Computed values

monoclinic ordered Hf0.5Zr0.5Se1.5S1.5 (Pm, #6); HSE06@PBE; calculated band gap: 0.90 eV
monoclinic WCu2S2Se2 (P2, #3), under uniaxial strain of +1.5% in the [010] direction; GLLB-SC; calculated band gap: 1.74 eV
monoclinic ordered Sn0.5Ge0.5S0.25Se0.75 (Pm, #6), -3% isotropic strain within the (001) plane; PBEsol0; calculated band gap: 1.03 eV
beta-TaNO (P21/c); HSE06@PBE; calculated band gap: 3.30 eV [expt.: band gap 2.5 eV]
monoclinic ordered CdS0.25Se0.5Te0.25 (Pm, #6); HSE06@PBE; calculated band gap: 1.01 eV
GeSiO4 (P21), +2% uniaxial strain along [100]; HSE06@PBE; calculated band gap: 5.89 eV
rhombohedral BiLiO3 (R-3c, #167); DFT-PBE; calculated band gap: 0.66 eV [expt.: BiLiO3 (Pccn): optical gap 1.8 eV (diffuse reflectance)]
rhombohedral ordered Ge0.25Si0.75 (R3m, #160), -1% isotropic strain within the (0001) plane; DFT (LDA); calculated band gap: 0.42 eV
VRhCd2 (Fm-3m); DFT (LDA) (remark: doubtful); calculated band gap: 0.00 eV
cubic TmN (Fm-3m, #225); DFT-PBEsol (remark: not the ground state); calculated band gap: 0.00 eV
tetragonal Nb2S5 (I4/mmm, #139); AM05; calculated band gap: 0.00 eV
ScSbSeTe2, 2D sheet; DFT-PBE; calculated band gap: 1.02 eV
Ge3Si3N8 (P-6); HSE06@PBE; calculated band gap: 4.76 eV
tetragonal NbScCa2O6 (I4/m, #87); DFT-PBEsol; calculated band gap: 3.20 eV
YIr5 (P6/mmm); DFT (LDA); calculated band gap: 0.00 eV
orthorhombic ordered Hf0.75Zr0.25O2 (Amm2, #38); HSEsol; calculated band gap: 6.02 eV
face-centered tetragonal In; WC+SOC; calculated band gap: 0.00 eV [expt.: band gap 0 eV (a metal, no gap)]
monoclinic Y3Na3Se5S (Cm, #8), pressurized to 1 GPa; PBE0@PBE; calculated band gap: 3.55 eV
rock-salt HfN (Fm-3m); rSCAN; calculated band gap: 0.00 eV [expt.: band gap 0 eV (a metal, no gap)]
trigonal NbWSe3Te (P3m1, #156), (0001)-plane biaxial strain: +3%, cell clamped out of plane; DFT (LDA); calculated band gap: 0.00 eV
cubic ordered Sn0.25Si0.75C (P-43m, #215), under uniaxial strain of +1% in the [111] direction; MS2; calculated band gap: 1.89 eV
hexagonal Ag3La3Si2Ge (P-6, #174), -1% isotropic strain within the (0001) plane; DFT-r2SCAN; calculated band gap: 0.00 eV
CsRbZrF6 (P-3m1), P-3m1 order with 0% unlike pairs; DFT-PBEsol; calculated band gap: 7.05 eV
alpha-PbO2-type SnO2; HSE06@PBE; calculated band gap: 3.03 eV [expt.: SnO2 (Pbcn): band gap 3.74 eV (film, optical transmission)]